Compound  Symmetry  Theory  Result  measured
Pd5ZnAl2  I4/mmm  r2SCAN meta-GGA  N_4d(E_F) of Pd in states/(eV·Pd atom) 0.25; N_3d(E_F) of Zn in states/(eV·Zn atom) 0.006; N_3p(E_F) of Al in states/(eV·Al atom) 0.38  -
monoclinic Tb2NdNa3S6  C2/m  r2SCAN meta-GGA  effective mass of electrons 0.55 m_0  -
orthorhombic GaNi2La2  Cmmm  r2SCAN meta-GGA  n(La 5d) per atom summed over filled states 2.3; normalized first moment of the occupied La 5d projected density of states about E_F -2.21 eV; n(La 4f) per atom summed over filled states 0.2; normalized first moment of the occupied La 4f projected density of states about E_F -1.47 eV; n(Ni 3d) per atom summed over filled states 8.9; normalized first moment of the occupied Ni 3d projected density of states about E_F -1.82 eV  -
Bi2WO4(TeO3)2  C2/c  r²SCAN shifted to the HSE06 gap+SOC  refractive index along the b axis at 589 nm 2.39; n(589 nm) at 14° from the a axis 2.41; principal refractive index at 589 nm (axis inclined 13° to c) 2.46  -
monoclinic Al3Au3Ca  P2_1/m  r2SCAN meta-GGA  unscreened Drude plasma energy 4.21 eV; minimum Drude plasma frequency over polarization directions 3.68 eV; lowest plasmon excitation energy 12.57 eV; −Re(ε)/Im(ε) at a wavelength of 633 nm 0.81; percentage of solar radiation absorbed by an opaque slab 31 %; visible transmittance T_vis at a film thickness of 10 nm 30 %  -
tetragonal FeCr2O4 (iron(II) chromite)  I4_1/amd  r²SCAN+U  volume per atom 11 Å³ per atom  FeCr2O4 (Fd-3m): volume 10.50 Å³/atom (diffraction)
triclinic K2Mg(H2P2O7)2·2H2O  P-1  r²SCAN+SOC  spin splitting ΔE_VB 0.00 meV; VB spin-splitting coefficient α 0.00 eV Å; conduction-band spin splitting 0.00 meV; CB spin-splitting coefficient α 0.00 eV Å  -
rhombohedral Rh2NiY  R-3m  r2SCAN meta-GGA  ε_2 at 0.5 eV excluding the intraband (Drude) term 95; ε_2 at 0.75 eV excluding the intraband (Drude) term 80; ε_2 at 1 eV excluding the intraband (Drude) term 67; ε_2 at 1.25 eV excluding the intraband (Drude) term 53; ε_2 at 1.5 eV excluding the intraband (Drude) term 39; ε_2 at 2 eV excluding the intraband (Drude) term 24  -